Calculated properties

| Crystal | Symmetry | System | Theory | Remark | Result | experimental value |
|---|---|---|---|---|---|---|
| FeBN2 | P-3m1, #164 | under 4 GPa | r²SCAN+rVV10 | - | N(E) within ~0.2 eV of EF 0.434 states/eV per atom | - |
| bcc silver | - | - | PW91 | - | N(E) within ~0.2 eV of EF 0.281 states/eV per atom; average band velocity magnitude at EF 13.96 10⁵ m/s; second-order elastic constant C11 92.00 GPa; second-order elastic constant C12 100.6 GPa; second-order elastic constant C44 59.26 GPa | - |
| TiMoS2Se2 | P3m1 | - | r²SCAN+rVV10 | doubtful | N(E) within ~0.2 eV of EF 0.181 states/eV per atom | - |
| SnGe3 | P-4m2, #115 | under uniaxial strain of +2% in the [110] direction | GGA-PBEsol | - | N(E) within ~0.2 eV of EF 0.061 states/eV per atom; strain-induced change in total energy 2.172 meV/atom; uniaxial normal stress (compression negative) 1.425 GPa | - |
| Ti3MoSi4 | Pm, #6 | under uniaxial strain of +2% in the [010] direction | GGA-PBEsol | - | N(E) within ~0.2 eV of EF 0.668 states/eV per atom | - |
| HfNbC2 | P4/mmm, #123 | - | GGA-PBEsol | - | N(E) within ~0.2 eV of EF 0.298 states/eV per atom; average band velocity magnitude at EF 7.073 10⁵ m/s | - |
| TiPbS2Se2 | P3m1, #156 | +1.5% equibiaxial strain in (0001), other strain components zero | rev-vdW-DF2 | doubtful | N(E) within ~0.2 eV of EF 0.293 states/eV per atom | - |
| InAlO3 | Pm-3m, #221 | - | GGA-PBEsol | - | N(E) within ~0.2 eV of EF 0.260 states/eV per atom; Hill shear modulus 89.55 GPa; Young's modulus (Voigt–Reuss–Hill average) 233.0 GPa; second-order elastic constant C11 298.4 GPa; second-order elastic constant C12 143.9 GPa; second-order elastic constant C44 98.82 GPa | - |
| NbMoN2 | P63/mmc, #194 | - | vdW-DF-cx | - | N(E) within ~0.2 eV of EF 0.350 states/eV per atom | - |
| V2F | Fmmm, #69 | - | RPBE | - | N(E) within ~0.2 eV of EF 0.804 states/eV per atom; average band velocity magnitude at EF 3.029 10⁵ m/s | - |
| SrRh2 | Fd-3m, #227 | - | DFT-LDA | - | N(E) within ~0.2 eV of EF 1.141 states/eV per atom | - |
| SbB3N4 | P-6m2, #187 | - | rev-vdW-DF2 | - | N(E) within ~0.2 eV of EF 0.304 states/eV per atom | - |
| CuCdInO3 | P3m1, #156 | under 5 GPa | r²SCAN | - | N(E) within ~0.2 eV of EF 0.353 states/eV per atom | - |
| rutile molybdenum dioxide | P42/mnm, #136 | - | GGA-PBE | - | N(E) within ~0.2 eV of EF 0.304 states/eV per atom; spin polarisation in the vicinity of the Fermi level 66.81 % | - |
| Cs4Si3Se3 | Fmm2, #42 | - | AM05 | - | N(E) within ~0.2 eV of EF 0.271 states/eV per atom | - |
| Ni4SiGe3 | Pm | +1% biaxial strain in the (001) plane | r²SCAN | - | N(E) within ~0.2 eV of EF 0.281 states/eV per atom; strain-induced change in total energy 1.990 meV/atom; average in-plane stress (σxx + σyy)/2 (tensile > 0) 2.459 GPa | - |
| Re2SSe3 | P3m1 | on the lattice of W2SSe3 | vdW-DF-cx | - | N(E) within ~0.2 eV of EF 0.852 states/eV per atom | - |
| NbGe | Fm-3m, #225 | - | GGA-PBE | - | N(E) within ~0.2 eV of EF 0.762 states/eV per atom; average band velocity magnitude at EF 4.738 10⁵ m/s | - |
| HfVSe4 | R-3m, #166 | - | GGA-PBEsol | doubtful | N(E) within ~0.2 eV of EF 0.394 states/eV per atom; spin polarisation in the vicinity of the Fermi level 57.39 % | - |
| In4As3N | P-43m, #215 | - | DFT-LDA | doubtful | N(E) within ~0.2 eV of EF 0.112 states/eV per atom | - |
| TiTaVSi6 | P2, #3 | -3% equibiaxial strain in (001), other strain components zero | SCAN | - | N(E) within ~0.2 eV of EF 0.246 states/eV per atom; strain-induced change in total energy 41.00 meV/atom; average in-plane stress (σxx + σyy)/2 (tensile > 0) -16.86 GPa | - |
| CuPd5P2As2 | Fmm2, #42 | (010) in-plane biaxial strain of -2.4% | GGA-PBEsol | - | N(E) within ~0.2 eV of EF 0.582 states/eV per atom; strain-induced change in total energy 9.524 meV/atom; average in-plane stress (σxx + σyy)/2 (tensile > 0) -3.863 GPa | - |
| zinc-blende manganese arsenide | - | - | DFT-LDA | - | N(E) within ~0.2 eV of EF 1.183 states/eV per atom; average band velocity magnitude at EF 3.353 10⁵ m/s; spin polarisation in the vicinity of the Fermi level -31.13 %; maximum local spin moment 2.509 μB; structural energy difference relative to the Pnma form 743.0 meV/atom | MnAs (P63/mmc): ordered moment = 3.3 μB (for Mn, 4 K, neutron diffraction) |
| iron diantimonide | Pnnm, #58 | -2.25% equibiaxial strain in (010), other strain components zero | GGA-PBEsol | doubtful | N(E) within ~0.2 eV of EF 0.347 states/eV per atom | - |